Computed values

V₂CAs₂ (space group R3̄m, rhombohedral), (0001) in-plane biaxial strain of +0.75%
functional: rev-vdW-DF2
volume: 15 Å³ per atom

Cu₂HPS₄ (space group P1, triclinic)
functional: DFT-LDA
energy of formation: -0.4 eV per atom

LiCrO₂ (lithium chromite) (space group C2/m, monoclinic), +1.5% equibiaxial strain in (001), other strain components zero
functional: DFT (PBEsol)
largest spin moment on one atom: 2.645 μB
energy relative to the unstrained cell: 3.796 meV/atom
mean in-plane stress, positive in tension: 5.277 GPa
observed: unstrained LiCrO2 (R-3m): ordered moment 2.68 μB (for Cr, neutron diffraction)

Na₃TeF (space group Pm3̄m, cubic)
functional: hybrid DFT (HSE06)
theoretical smallest direct gap: 3.405 eV
hole mass (harmonic mean over directions): 0.768 m_e